How well do first-principles methods describe Sr3CoIrO6 (R-3c)?

Lattice constant c: calculated: r2SCAN meta-GGA 11.01 Å; DFT (PBEsol) 11 Å | measured: 11.154 Å (X-ray powder diffraction); 11.138 Å (4 K, neutron powder diffraction)
Lattice constant a: calculated: DFT (PBEsol) 9.551 Å; r2SCAN meta-GGA 9.618 Å | measured: 9.598 Å (4 K, neutron powder diffraction); 9.621 Å (X-ray powder diffraction)